C4H14O6P2Sn (P21/c): calculated and measured properties

Volume. Calculations give 9.55 Å³/atom with r2SCAN+rVV10. Experiment gives 10.23 Å³/atom (150 K, diffraction).